Calculated properties

GW (G0W0 from PBE) predicts that InGaP2 (P3m1) (+3.6% uniaxial strain along [0001]) has a calculated smallest direct gap of 1.136 eV. As measured, unstrained Ga0.5In0.5P (alloy, F-43m) has a band gap of 1.9 eV (298 K, direct, random alloy (disordered Ga/In)). PBEsol gives O3-NaScO2 (R-3m) a lowest optical phonon at the zone centre (negative if imaginary) of 167.0 cm⁻¹, a mean lattice thermal conductivity at 300 K of 11.68 W/(m K), a lattice thermal conductivity across the c axis at 300 K of 14.56 W/(m K), a lattice thermal conductivity along the c axis at 300 K of 5.931 W/(m K) and a mean lattice thermal conductivity at 300 K with a single isotope of each element of 11.69 W/(m K). PBEsol+D3 gives zinc-blende ZnS (F-43m) a hole mass (harmonic mean over directions) of 0.363 m_e. In the lab, it shows a hole mass of 0.59 m_e (zincblende, 300 K). GW (G0W0 from PBE) predicts that 3C-SiC (F-43m) (ε_[110] = -2.4%, uniaxial) has a calculated smallest direct gap of 5.371 eV. Experiment gives unstrained SiC (3C, F-43m) a smallest direct gap of 6.0 eV (298 K). AM05 gives body-centered tetragonal In (ε_[100] = +3%, uniaxial) a volume of 26.0 Å³ per atom. In the lab, unstrained In (I4/mmm) shows a volume of 25.49 Å³/atom (diffraction). PBEsol gives δ′-NbN (P63/mmc) (+2% biaxial strain in the (0001) plane) (remark: without LO-TO splitting) a highest zone-center phonon frequency of 644 cm⁻¹. PET-OMAD-S (machine-learned potential) predicts that BeCdZnTe3 (P3m1) has a lowest optical phonon at the zone centre (negative if imaginary) of 31.20 cm⁻¹. PBE predicts that hcp Ag (under biaxial strain of +1% in the (0001) plane) (remark: doubtful) has an energy relative to the unstrained cell of 1.803 meV/atom. PBEsol gives BeZnSe2 (R3m) a hole mass (harmonic mean over directions) of 0.324 m_e. PBE+D3(BJ) predicts that K4IF3 (Pm-3m) has a mean electron effective mass of 0.50 electron masses. PBEsol predicts that the Ti-Pt-Co-Al compound TiPtCoAl (P4mm) has a density of 10.06 g/cm³, a mean distance to the nearest neighbour of 2.572 Å, a lattice constant a of 3.101 Å, a lattice constant c of 5.643 Å and a mean distance from the Pt site to its 14 nearest neighbours of 2.806 Å. LDA predicts that TiAgPt2 (P-6m2) (on the lattice of TiAgAl2) has a density of states within about 0.2 eV of the Fermi level of 0.935 states/eV per atom, a mean Fermi velocity of 3.820 10⁵ m/s and a largest spin moment on one atom of 0.000 μB.